| formula | symmetry | system | method | remark | result | expt. |
|---|---|---|---|---|---|---|
| cubic BN | F-43m | uniaxial strain ε = +1.2% along [111] | PBEsol | - | volume 5.9 Å³ per atom | unstrained BN (F-43m): volume = 5.91 Å³/atom (diffraction) |
| FeB-type TiSi | Pnma | +1% biaxial strain in the (001) plane, other dimensions held | r2SCAN | without LO-TO splitting | maximum zone-center phonon frequency (no LO-TO splitting) 447 cm^-1 | - |
| rhombohedral CaNiF6 | R-3 | +4.5% axial strain along [1-100] at fixed cross-section | DD-r²SCANH | - | calculated band gap 6.82 eV | - |
| rhombohedral SrCu2Zn | R-3m | - | SevenNet-l3i5 (machine-learned potential) | - | bulk elastic modulus 45 GPa | - |